At the PBE+D3(BJ) level, hexagonal lanthanum oxysulfide (P-3m1, no. 164) ((0001) plane strained biaxially by +1.6%) shows an electron effective mass of 1.03 m_e. At the r2SCAN level, CHfN2Zr2 (P3m1, no. 156) shows a volume of 12.2 Å³/atom. According to WC, aluminum (Fmmm, no. 69) has a density of states within about 0.4 eV of the Fermi level of 0.386 states/eV per atom. According to PET-OMat-S+D3(BJ) (machine-learned potential), zinc selenide (biaxially strained by +2% in the (111) plane, cell otherwise fixed) (remark: without LO-TO splitting) has a highest zone-center phonon of 198 cm-1. When unstrained ZnSe (zinc blende, F-43m) is measured, the highest zone-centre phonon is 205 cm⁻¹ (powder, 300 K, Raman scattering). According to PBEsol, zincblende cadmium sulphide (remark: without LO-TO splitting) has a highest zone-center phonon of 235 cm-1. When CdS (F-43m) is measured, the highest zone-centre phonon is 246 cm⁻¹ (film, 4.1 nm, 100 K, in situ resonant Raman). At the r2SCAN level, Cu3Au-type Cu3Pd ((001) plane strained biaxially by +0.8%) shows a resistivity times mean free path, ρλ (along c) of 8.120 10⁻¹⁶ Ω m², an energy relative to the unstrained cell of 0.741 meV/atom and a mean in-plane stress, positive in tension of 1.161 GPa. According to PBEsol, HfSc3B8 (P6/mmm) has a bulk modulus of 217 GPa. At the PBE level, antiperovskite Sc3InC (Pm-3m) (remark: doubtful) shows a density of states within about 0.2 eV of the Fermi level of 0.147 states/eV per atom. At the PBEsol level, sodium yttrium sulfide (R-3m, no. 166) shows an elastic constant C33 of 68.69 GPa, an elastic constant C44 of 26.70 GPa, a Poisson's ratio (Hill average) of 0.232, a longitudinal speed of sound in a polycrystal of 5.249 km/s, a transverse speed of sound in a polycrystal of 3.102 km/s and an elastic Debye temperature of 364.6 K. According to PBEsol+D3, cassiterite (tin dioxide) ((001) plane strained biaxially by -2%) has an energy relative to the unstrained cell of 8.499 meV/atom and a mean in-plane stress, positive in tension of -5.684 GPa. At the PET-OMat-S (machine-learned potential) level, antifluorite rubidium selenide (Fm-3m, no. 225) shows a volume of 44.7 Å³/atom. Experimentally, Rb2Se (Fm-3m) has a volume of 42.97 Å³/atom (diffraction). According to PBE, GeNNaO (R3m, no. 160) (remark: without LO-TO splitting) has a highest zone-center phonon of 978 cm-1. At the PBEsol level, Hg2Pb (P6/mmm, no. 191) (remark: without LO-TO splitting) shows a highest zone-center phonon of 96 cm-1. According to HSE06+D3(BJ), wurtzite InN (P63mc) (at 5 GPa) has a calculated band gap of 0.89 eV. Experimentally, InN (wurtzite, P63mc) at ambient pressure has a band gap of 0.7 eV (298 K, approximate). According to LAK, aluminum nitride has a calculated smallest direct gap of 5.359 eV. Measurements on it find a band gap of 5.9 eV (wurtzite, 300 K). At the PBEsol level, rhombohedral Sb (R-3m) (-0.5% uniaxial strain along [1-100]) shows a mean transverse strain of 0.173 %. At the r2SCAN+D4 level, lanthanum oxychloride (P4/nmm, no. 129) (at 4.5 gigapascals) shows an electron effective mass of 0.65 m_e. At the HSE06@PBE level, SnSi5 (I-4m2) shows a calculated band gap of 0.82 eV. At the PBE level, cubic cobalt diselenide (Pa-3, no. 205) (cell parameters taken from RuSe2) shows a magnetic moment of 0.32 μB/atom. At the PBEsol level, CuPZn (F-43m, no. 216) shows a bulk modulus of 111 GPa. According to PET-MAD-S 1.6 (machine-learned potential), CdMgSe2 (P3m1, no. 156) has a formation energy of -1.12 eV/atom. According to r2SCAN, AlN2Sc (P4/mmm, no. 123) has a volume of 10.1 Å³/atom. According to PBEsol, AuLi3 (Fm-3m, no. 225) (+1.5% strain applied along the [001] axis) (remark: doubtful: the differences between the cells may be largely numerical noise or rounding) has a resistivity times mean free path, ρλ (mean over directions) of 12.10 10⁻¹⁶ Ω m², a resistivity times mean free path, ρλ (in the basal plane) of 12.00 10⁻¹⁶ Ω m² and a resistivity times mean free path, ρλ (along c) of 12.31 10⁻¹⁶ Ω m². According to HSE06@PBE, cubic ZnIn2S4 (Fd-3m) (on the lattice of CdIn2S4) has a calculated smallest direct gap of 1.934 eV. In experiments on unstrained ZnIn2S4 (P63mc), the band gap is 2.46 eV (powder, diffuse reflectance).